Compound	Symmetry	Method	Average volume per atom [Å³/atom]	experiment
Al6PtTb2Si4	R-3m, #166	r2SCAN	19.4	volume = 19.55 Å³/atom (293 K, diffraction)
ThP2	P4/nmm, #129	r2SCAN+rVV10	21.8	-
Mg2P2Se6	R-3, #148	r2SCAN+rVV10	23.9	volume = 23.91 Å³/atom (diffraction)
CoRh3Ir2P3	Pmmm	r2SCAN	13.6	-
NbGe2	P6222	r2SCAN	16.2	-
Cd2IrReB2	P-3m1, #164	r2SCAN+rVV10	13.8	-
Al5Be4B11O28	P1, #1	r2SCAN	8.3	-
Bi2SrO6	P-31m, #162	r2SCAN	16.1	volume = 15.77 Å³/atom (diffraction)
AlInMgO4	C2/m, #12	r2SCAN	11.1	-
ThAs3N	P2_1/m, #11	r2SCAN	22.1	-
cubic perovskite SrCsCl3	-	r2SCAN+rVV10	35.6	-
Pb3As2O8	R-3m, #166	r2SCAN	14.5	Pb3As2O8 (P21/c): volume = 15.04 Å³/atom (diffraction)
BiB3O6	P-1, #2	r2SCAN	12.0	BiB3O6 (C2): volume = 11.13 Å³/atom (diffraction)
CaZnSi5As	P-3m1	r2SCAN	20.8	-
Nd3Lu4Mg13	P4mm	r2SCAN	25.7	-
NiCaGe	Pnma, #62	r2SCAN	19.8	-
Rb2PtAs2	Cmcm	r2SCAN	30.9	-
1T-Gd2CCl2	P-3m1	r2SCAN+rVV10	22.4	volume = 23.20 Å³/atom (diffraction)
Li2Ac3Rh7	Cm	r2SCAN	18.8	-
alpha-WB	I41/amd	r2SCAN	10.3	volume = 10.27 Å³/atom (diffraction)
MoHgO4	C2/c, #15	r2SCAN+D4	13.6	volume = 13.58 Å³/atom (diffraction)
CsSnF3	R3m	r2SCAN+rVV10	21.9	CsSnF3 (P21/c): volume = 22.72 Å³/atom (296 K, diffraction)
orthorhombic SnSe	Pnma, #62	r2SCAN+rVV10	26.9	SnSe (Fm-3m): volume = 27.27 Å³/atom (diffraction)
CsCl-type PdCa	-	PBE	22.1	-